Calculated properties

CuPd₃Ca₂ (R3̄m) was studied in HSE, where its calculated band gap Eg equals 0.00 eV.
TaWAs2 (Imm2) (on the lattice of TaNbAs2) was studied in optPBE-vdW, where its calculated band gap Eg equals 0.00 eV.
Na₂CsRbSeS (Imm2) was studied in HSE, where its calculated band gap Eg equals 3.08 eV.
Within GAM, GaIn₃Se₃S (R3m) (at 1 GPa) is found to have a calculated band gap Eg of 0.67 eV.
WV₄C₄ (I4/m) was studied in GGA-PBEsol, where its calculated band gap Eg equals 0.00 eV.
Within AM05, Al₂NP (Pmn2₁) (+2% biaxial strain in the (001) plane, other dimensions held) is found to have a calculated band gap Eg of 0.15 eV.
Mo₃WTe₈ (Imm2) (+1.5% biaxial strain in the (010) plane) was studied in HSE, where its calculated band gap Eg equals 1.04 eV.
Within MS1, Ni₂LuCaAs₂ (P3̄m1) is found to have a calculated band gap Eg of 0.00 eV.
Within SOGGA11-X, AlHg₂AuS₄ (I4̄2m) is found to have a calculated band gap Eg of 2.76 eV.
CdBiS2I (C2/m) (on the lattice of MgBiS2I) was studied in HSE, where its calculated band gap Eg equals 2.39 eV.
Within HISS, TaNb2Hg6In3 (Cmmm) (on the lattice of TaNb2Au6In3) is found to have a calculated band gap Eg of 0.00 eV.
CdAgRbTe₂ (I4̄m2) was studied in WC, where its calculated band gap Eg equals 0.87 eV.
Within PBEsol+DMFT, Na2InRhCl6 (R3) is found to have a calculated band gap Eg of 2.05 eV.
Within LDA, Zr₂CS MAX phase (P6₃/mmc) (-1.5% biaxial strain in the (10-10) plane) is found to have a calculated band gap Eg of 0.00 eV. As measured, unstrained Zr2CS (211 MAX phase, hexagonal, P63/mmc) has a band gap of 0 eV (metallic, no gap).
Mg₃BN₃ (P4/mmm) was studied in HSE, where its calculated band gap Eg equals 1.25 eV.
Within r²SCAN, Mo2Si3C5 (R3m) is found to have a calculated band gap Eg of 0.00 eV.
Lu₂Si₂O₇ (C2/m) (+1.5% biaxial strain in the (100) plane) was studied in GGA-PBEsol, where its calculated band gap Eg equals 4.62 eV. Measurements on unstrained Lu2Si2O7 (C2/m) find an optical gap of 7.15 eV (10 K, exciton peak in synchrotron VUV luminescence excitation).
Within r²SCAN, Ru2Co2Ni (P2/m) is found to have a calculated band gap Eg of 0.00 eV.
Within HSE, V2Mo (P-3m1) is found to have a calculated band gap Eg of 0.00 eV.
Within SCAN, Hf2MoIn (P4/mmm) (at 4 GPa) is found to have a calculated band gap Eg of 0.00 eV.
Within rev-vdW-DF2, Cd₃MgSSe₃ (R3m) (+2% biaxial strain in the (0001) plane) is found to have a calculated band gap Eg of 0.77 eV.
Within r²SCAN, Al₆TaCu (P4/mmm) is found to have a calculated band gap Eg of 0.00 eV.
Within HSE, Al₃NPSb (P3m1) (on the lattice of Ga3NPSb) is found to have a calculated band gap Eg of 0.00 eV.
Within HSE, AlSb (-2% uniaxial strain along [111]) is found to have a calculated band gap Eg of 1.60 eV. Experiment gives unstrained AlSb (F-43m) a band gap of 1.65 eV (300 K).